Computed values

Compound	Symmetry	System	observed	Functional	Remark	Computed energy gap [eV]
CuSnBiTe3(110) surface	P21/m, No. 11	7.7 Å slab	-	hybrid DFT (HSE06)	-	1.09
YRe4Si2	P42/mnm	(001) surface, 4.1 Å film	-	DFT (r2SCAN)	-	0.00
CaMgGa3	I-4m2	-	-	hybrid DFT (HSE06)	-	0.00
Zr2CSi	Pmn21	(100) surface, 4.8 Å film	-	DFT (r2SCAN)	-	0.00
LiVF4	Cmmm	-	-	PBEsol+SOC	-	0.00
CuAuAl2Se4	I-4, No. 82	-	-	hybrid DFT (HSE06)	-	1.81
Sb2SSe2	R-3m	sheet, 2 layers	Sb2SSe2 (alloy, Pnma): band gap 1.25 eV (nanostructure, optical absorption)	HSEsol	-	0.66
W2Mo2RuRhCo10	Imm2	-	-	WC	-	0.00
Mg8Ag2In(010) surface	Imm2, No. 44	21.3 Å slab	-	WC	-	0.00
CaCo4As2(100) surface	P42/mnm, No. 136	14.4 Å slab	-	HISS	-	0.00
RbSnTe2S	P-1, No. 2	-	-	hybrid DFT (HSE06)	doubtful: the cells may differ in a second way, such as a distortion that only some of them made, so their differences needn't come from the stated change	1.75
HgZn3SSe3	Cm	(010) surface, 4.0 Å film	-	hybrid DFT (HSE06)	-	2.97
Sc4Pd2CuIn(10-10) surface	R-3m, No. 166	6.8 Å slab	-	HSE12	-	0.00
HfTa2SnSe8	P2/m, No. 10	-	-	HSE06+D3(BJ)	-	0.00
FeIr2Rh(100) surface	I-4m2, No. 119	3.8 Å slab	-	BEEF-vdW	-	0.00
Hf2Zr2Zn2In5	Pm	-	-	hybrid DFT (HSE06)	-	0.00
Y2CuAl3	P3m1, No. 156	-	-	HISS	-	0.00
1T-NbTe2	P-3m1	sheet, 1 layer	bulk NbTe2 (C2/m): band gap 0 eV (a metal, no gap)	DFT (r2SCAN)	-	0.00
LiBaP	P-6m2	(11-20) surface, 17.5 Å film	-	DFT (r2SCAN)	-	0.96
Pb7S3Se4	C2/m, No. 12	-	-	hybrid DFT (HSE06)	-	0.79
MgZr3Pt2PdIn2(010) surface	Amm2, No. 38	13.1 Å slab	-	DFT (PBEsol)	-	0.00
SnGe3(11-20) surface	R-3, No. 148	15.5 Å slab	-	hybrid DFT (HSE06)	-	0.00
In2Ge2O7 (indium germanate)	Fd-3m, No. 227	-	In2Ge2O7 (C2/m): band gap 4.43 eV	TPSS	-	1.61
Fr5AuBr4(100) surface	I4/mmm, No. 139	7.8 Å slab	-	hybrid DFT (HSE06)	-	2.46
Cu2InAlS3Te	P1	-	-	mTASK	-	1.64
Ca2CdAsSb	Cmc21	-	-	HSEsol	-	1.26
USeO5	P21/m, No. 11	2D sheet, 1L	-	HSE06+D3(BJ)	-	4.36
V12MoWMn2	I4/mmm, No. 139	-	-	hybrid DFT (HSE06)	-	0.00
Ge3Se2Te(010) surface	P21/m, No. 11	10.1 Å slab	-	WC	-	0.31
SrPdAuAs2	P4/nmm	(100) surface, 4.5 Å film	-	hybrid DFT (HSE06)	-	0.00
Ca3Ag2Zn	Cmmm, No. 65	-	-	hybrid DFT (HSE06)	-	0.00
ScAg2Zn(110) surface	P4mm, No. 99	9.4 Å slab	-	hybrid DFT (HSE06)	-	0.00